DFT results

Within r2SCAN+SOC, LaScGa2 (P4/mmm) (+0.5% uniaxial strain along [001]) is found to have a density of states within about 0.2 eV of the Fermi level of 0.559 states/eV per atom, a mean Fermi velocity of 4.104 10⁵ m/s, an energy relative to the unstrained cell of 0.132 meV/atom and a uniaxial stress, positive in tension of 0.442 GPa.
SiC (Cmmm, No. 65) (at p = 9 GPa) was studied in PBEsol+D3(BJ), where its lowest optical phonon at the zone centre (negative if imaginary) equals 203.2 cm⁻¹.
Within r²SCAN, Mg₂AlSi (Amm2, No. 38) (with the lattice vectors of Mg₂GaSi) is found to have a resistivity at 300 K of 12.5 μΩ cm.
Sr₅CaAg₄Zn₂ (C2/m, No. 12) (at p = 2 GPa) was studied in HSE, where its density of states within about 0.4 eV of the Fermi level equals 0.665 states/eV per atom.
Within GGA-PBEsol, Ti₄SeS (P6̄m2, No. 187) is found to have a lowest optical phonon at the zone centre (negative if imaginary) of 108.0 cm⁻¹.
Within MACE-MPA-0 (machine-learned potential), TiMo₂Al₂ (P4/mbm, No. 127) is found to have a shear modulus (Hill average) of 83.79 GPa, a Young's modulus (Hill average) of 222.4 GPa, an elastic constant C11 of 278.2 GPa, an elastic constant C12 of 185.3 GPa, an elastic constant C13 of 167.4 GPa and an elastic constant C33 of 333.9 GPa.
Within GGA-PBEsol, YZnGa (P6₃mc, No. 186) (at p = 12 GPa) is found to have a volume of 17.3 Å³/atom.
Within r²SCAN, InCu₂Ga₃O₆ (C2/m, No. 12) is found to have a density of 6.507 g/cm³, a mean distance to the nearest neighbour of 1.942 Å, a lattice constant a of 5.171 Å, a lattice constant b of 8.889 Å, a lattice constant c of 6.294 Å and a β of the conventional cell of 105.2 °.
Ga2Al3O8 (C2/m) (+2% biaxial strain in the (010) plane) was studied in SevenNet-0 (machine-learned potential), where its volume equals 10.4 Å³/atom.
GeS (Pmn2₁, No. 31) was studied in rVV10, where its lowest optical phonon at the zone centre (negative if imaginary) equals 72.98 cm⁻¹.
Nd2AuZnSi2 (P-6m2) (at 4 GPa) was studied in GGA-PBEsol, where its volume equals 20.1 Å³/atom.
KZnP (P6̄m2, No. 187) was studied in GGA-PBEsol, where its calculated smallest direct gap equals 0.970 eV.
cubic BaZrO₃ (Pm3̄m, No. 221) was studied in HSE, where its calculated smallest direct gap equals 4.921 eV. As measured, it has a smallest direct gap of 4.89 eV (cubic perovskite, UV-visible transmittance).
Within GGA-PBEsol, TiLi (P4/nmm, No. 129) (remark: doubtful) is found to have a density of states within about 0.2 eV of the Fermi level of 0.894 states/eV per atom and a mean Fermi velocity of 2.554 10⁵ m/s.
Within SevenNet-0 (machine-learned potential), LaOs₂Si₂ (I4/mmm, No. 139) is found to have a volume of 18.1 Å³/atom.
Within evGW@r2SCAN, MgHgS₂ (P3m1, No. 156) is found to have a calculated smallest direct gap of 1.982 eV.
Within MACE-MPA-0 (machine-learned potential), CsCuC₂ (P4/mmm, No. 123) (remark: without LO-TO splitting) is found to have a highest zone-center phonon of 1903 cm-1. When CsCuC2 (P42/mmc) is measured, the highest zone-centre phonon is 1945 cm⁻¹ (powder, Raman).
Within HSE, Sr2Zn (I4/mmm) is found to have a formation energy of -0.09 eV/atom.
WNbFe (Imma, No. 74) was studied in r²SCAN, where its volume equals 15.1 Å³/atom.
Nb₄W₃Al (Pmmm, No. 47) was studied in GGA-PBEsol, where its elastic Debye temperature equals 316.6 K.
NbRu₃RhAl₃ (Amm2, No. 38) was studied in OFR2, where its density of states within about 0.2 eV of the Fermi level equals 0.315 states/eV per atom.
Y₂Zn₂Te (P6̄m2, No. 187) was studied in LDA (VWN), where its density of states within about 0.2 eV of the Fermi level equals 0.666 states/eV per atom.
ZnSn₄Se₅ (I4, No. 79) was studied in GGA-PBEsol, where its formation energy equals -0.42 eV/atom.
Within GGA-PBEsol, ZrAuIn (F4̄3m, No. 216) is found to have a formation energy of -0.54 eV/atom.